Computed values

Task: estimate the optB88-vdW result for VHf2NbO8 in Cmm2.
Answer: magnetization M 0.17 Bohr magnetons per atom

Task: estimate the HSE06 hybrid DFT result for Cu₇Pb in I4/mmm (remark: doubtful: it relaxed to a cell whose proportions differ from the given one's by over 8%).
Answer: density of states N(E) averaged over approximately E_F ± 0.2 eV 0.229 states/eV per atom, isotropic shear modulus μ (Hill approximation) 17.56 GPa, Hill-averaged Young's modulus 49.87 GPa, elastic modulus C11 142.5 GPa, elastic modulus C12 67.80 GPa and elastic modulus C13 102.9 GPa

Q: What does DFT-LDA give for Li₂ZnGeS₄ in Pmn2₁ (remark: doubtful: it includes the strain energy of another functional's geometry)?
A: The formation energy per atom is -0.97 eV atom⁻¹.

Task: estimate the r2SCAN meta-GGA result for Au4In3Sb in Cmmm.
Answer: cell parameter a 7.722 Å, unit cell dimension b 11.37 Å, cell parameter along the c axis 4.175 Å, volumetric mass density 11.36 g cm⁻³ and average nearest-neighbor distance 2.840 Å

Q: What does r2SCAN meta-GGA give for SrSnSe₂ in Cm?
A: The electron effective mass m* is 0.22 m_0.

Q: What does r2SCAN meta-GGA give for copper(II) cyanamide (CuCN₂) in R-3m?
A: The cell parameter a is 3.163 Å, the cell parameter along the c axis is 13.96 Å, the volumetric mass density is 4.265 g cm⁻³, the average nearest-neighbor distance is 1.457 Å, the shortest N–neighbor distance in the first coordination shell is 1.233 Å and the longest N–neighbour distance in the first coordination sphere is 1.233 Å.

Task: estimate the GW (G₀W₀@PBE) result for In₂SeS in P-3m1.
Answer: calculated direct band gap 1.330 eV

Task: estimate the PET-MAD-S 1.6 (machine-learned potential) result for Ta2AlC MAX phase in P63/mmc.
Answer: isotropic shear modulus μ (Hill approximation) 102.5 GPa, Hill-averaged Young's modulus 252.2 GPa, elastic modulus C11 290.7 GPa, elastic modulus C12 86.49 GPa, elastic modulus C13 108.3 GPa and elastic modulus C33 221.9 GPa
When it is measured, the shear modulus is 121 GPa (polycrystal, experiment) and the Young's modulus is 292 GPa (polycrystal, experiment).

Task: estimate the DFT-LDA result for C₂₀H₁₀F₈O₄ in P-1 (remark: doubtful).
Answer: directionally averaged hole effective mass (harmonic mean) 3.109 m_0

Task: estimate the HSE06 hybrid DFT result for CdSiCl₆ in R-3.
Answer: calculated direct band gap 3.820 eV, isotropic shear modulus μ (Hill approximation) 15.69 GPa, Hill-averaged Young's modulus 39.97 GPa, elastic modulus C11 44.49 GPa, elastic modulus C12 13.94 GPa and elastic modulus C13 22.11 GPa

Q: What does SevenNet-l3i5 (machine-learned potential) give for SrBiFeNbO₆ in R3?
A: The volume per atom is 13.9 Å³ per atom.

Q: What does DFT (PBEsol) give for Sc2BiSb in P3m1 (P3m1 order with 25% unlike pairs)?
A: The density of states N(E) averaged over approximately E_F ± 0.4 eV is 0.286 states/eV per atom.

Q: What does PET-OMat-S (machine-learned potential) give for LuNi₆Se₈ in Fm-3m?
A: The formation energy per atom is -0.34 eV atom⁻¹.

Q: What does PET-OMat-S (machine-learned potential) give for Y₂ErZn₆Al₆ in Fmmm?
A: The volume per atom is 18.5 Å³ per atom.

Q: What does r2SCAN meta-GGA give for CrMnCo₄Al₂ in P4/mmm?
A: The magnetization M is 0.88 Bohr magnetons per atom.

Task: estimate the DFT (PBEsol) result for Ti₃VC₂P₂ in P-3m1.
Answer: polycrystalline longitudinal sound velocity 8.641 km/s, polycrystalline shear wave velocity 4.896 km/s and Debye temperature from elastic constants 711.5 K

Q: What does DFT (PBEsol) give for InGa₆Sb₅As₂ in R3m (ε_biax = +3% in the (0001) plane, all other strains zero)?
A: The density of states N(E) averaged over approximately E_F ± 0.4 eV is 0.074 states/eV per atom, the total energy per atom referenced to zero strain is 18.58 meV atom⁻¹ and the mean in-plane stress (negative in compression) is 3.440 GPa.

Task: estimate the rVV10+SOC result for Fe₃SnS₂ in P6₃/mmc.
Answer: density of states N(E) averaged over approximately E_F ± 0.4 eV 0.843 states/eV per atom, largest local magnetic moment (spin contribution) 2.808 μ_B and largest single-atom μ_orb (magnitude) 0.067 μ_B

Task: estimate the DFT (PBEsol) result for MgPb5Se2Te4 in P3m1.
Answer: frequency of the lowest Γ-point optical mode (negative values denote imaginary frequencies) 15.95 cm^-1

Q: What does LAK give for TiWAs in P-62m?
A: The density of states N(E) averaged over approximately E_F ± 0.2 eV is 0.349 states/eV per atom.

Q: What does r²SCAN+D3(BJ) give for krypton (Kr) in Fm-3m (8 GPa)?
A: The volume per atom is 28.5 Å³ per atom.

Q: What does MGGAC give for In₄AlP₄Sb in Imm2 (4 GPa) (remark: doubtful)?
A: The directionally averaged hole effective mass (harmonic mean) is 0.305 m_0.

Task: estimate the PET-MAD-S 1.6 (machine-learned potential) result for Ti2Au2Al3Ga in Fmmm.
Answer: volume per atom 15.6 Å³ per atom

Task: estimate the rev-vdW-DF2 result for Nb₃ReS₈ in P-6m2.
Answer: density of states N(E) averaged over approximately E_F ± 0.4 eV 0.673 states/eV per atom

Task: estimate the DFT (PBEsol) result for CZSiS (Cu₂ZnSiS₄) in Pc (biaxial ε_∥ = -4.5%, (001) plane).
Answer: total energy per atom referenced to zero strain 35.58 meV atom⁻¹ and mean in-plane stress (negative in compression) -6.881 GPa

Q: What does vdW-DF2 give for C2H8INOGe in P-1 (at 4.5 GPa)?
A: The volume per atom is 10.6 Å³ per atom.

Q: What does rev-vdW-DF2 give for Ga₂B₂N₃As in P3m1?
A: The volume per atom is 12.8 Å³ per atom.

Q: What does DFT (PBEsol) give for silver orthothiophosphate (Ag₃PS₄) in Pmn2₁ ([001], [010] shear strain component = +6.75%)?
A: The calculated band gap is 1.04 eV.
Experimentally, unstrained Ag3PS4 (Pmn21) has an optical gap of 2.43 eV (at room temperature, by diffuse reflectance).

Task: estimate the DFT (PBEsol) result for AgGaTe2 in P-4m2.
Answer: K_0 50 GPa
Experiment gives AgGaTe2 (I-42d) a bulk modulus of 41.21 GPa (powder).

Task: estimate the DFT (PBEsol) result for Zr2Au4Ag3 in C2/m.
Answer: volume per atom 17.7 Å³ per atom

Q: What does r2SCAN meta-GGA give for Sc₆IrCo₅ in Cmmm (under uniaxial strain of +3% in the [001] direction) (remark: doubtful)?
A: The volume per atom is 15.9 Å³ per atom.

Q: What does DFT (PBEsol) give for hafnium zirconate (HfZrO₄) in Cmmm (remark: without LO-TO splitting)?
A: The highest optical phonon frequency at Γ is 784 cm^-1.